First-principles data

CuZn (space group R-3m) was studied in MACE-MPA-0 (machine-learned potential), where its volume equals 13.1 Å³/atom. Experimentally, CuZn (Pm-3m) has a volume of 12.77 Å³/atom (diffraction).
orthorhombic Pb2ZrSnO6 (lead zirconium tin oxide) (space group Pmm2, orthorhombic) (+3.6% biaxial strain in the (010) plane) was studied in PET-OMAD-S (machine-learned potential), where its volume equals 14.8 Å³/atom.